compound & space group & system & theory & result & experiment \\
\hline
Hg3Tl & Pm-3m & - & PBEsol, at 300 K with vibrations & PBEsol volume at room temperature including vibrational effects 26.18 Å³ per atom & volume 24.72 Å³/atom (diffraction) \\
SiCF2 & P3m1 & - & DFT (r2SCAN) & crystallographic density D_x 2.52 g/cm^3; energy above the convex hull of competing phases 750 meV/atom; cohesive energy (E_coh) 4.95 eV per atom & - \\
Rb2Mo3As3 (rubidium molybdenum arsenide) & P-6m2 & - & r2SCAN+rVV10 & formation enthalpy -0.41 eV per atom & - \\
BaSn3Sb4 (barium tin antimonide) & Pm-3m & wavelength: 800, thickness: 10 & PBEsol, for the best-conducting or the mean polarisation & lowest plasmon energy for the most conductive or the average polarisation 13.62 eV & - \\
Li2MgSi (lithium magnesium silicide) & R-3m & - & DFT (r2SCAN) & maximum phonon frequency ω_max at the Gamma point (no NAC) 406 cm⁻¹; lowest optic-mode frequency ω_opt,min 62 cm⁻¹; phonon ω_rms 258 cm⁻¹ & - \\
Zr2Sb (zirconium antimonide) & I4/mmm & - & PBEsol with the coupling to phonons & γ 9.48 mJ/(mol K²) & - \\
NaSbTe2 & R-3m & - & hybrid DFT (HSE06) & theoretical bandgap 1.16 eV & NaSbTe2 (alloy, Fm-3m): band gap 0.47 eV \\
NaVWO6 (sodium vanadium tungsten oxide) & R3 & - & DFT (r2SCAN) & crystallographic density D_x 5.46 g/cm^3; energy above the convex hull of competing phases 62 meV/atom; cohesive energy (E_coh) 5.77 eV per atom & - \\
scandium monotelluride & P63/mmc & - & DFT (PBEsol) & ρ_max/ρ_min over crystal directions 2.01; electrical resistivity due to phonon scattering at room temperature along the least resistive direction 54.16 μΩ-cm; ρ(300 K) for 8 nm × 8 nm wire 80.2 μΩ-cm; electron momentum relaxation time at room temperature (Drude model) 14.2 fs; PBEsol plasma energy 2.30 eV; ρ_ph(77 K) from Ziman's resistivity formula 10.94 μΩ-cm & - \\
ThIr2BeSi (thorium iridium beryllium silicide) & I4mm & - & DFT (r2SCAN) & formation enthalpy -0.98 eV per atom & - \\
antimony telluride iodide & F-43m & - & r2SCAN+rVV10 & crystallographic density D_x 5.52 g/cm^3; energy above the convex hull of competing phases 13 meV/atom; cohesive energy (E_coh) 2.50 eV per atom & SbTeI (Pnma): density 5.96 g/cm³ (298 K, X-ray) \\
SbPI6 & R3 & - & r2SCAN+rVV10, harmonic & r2SCAN wavenumber of the lowest Γ-point optical phonon (negative when imaginary) 37 cm⁻¹; largest vibrational wavenumber at the Brillouin-zone centre (r2SCAN, LO shift omitted) 255 cm⁻¹; lowest cell-doubling phonon frequency (r2SCAN, negative if imaginary) 18 cm⁻¹; r2SCAN most negative phonon frequency (0 if no imaginary modes) 0 cm⁻¹; maximum phonon wavenumber at the r2SCAN level 280 cm⁻¹; centre of gravity of the r²SCAN vibrational density of states 94 cm⁻¹ & - \\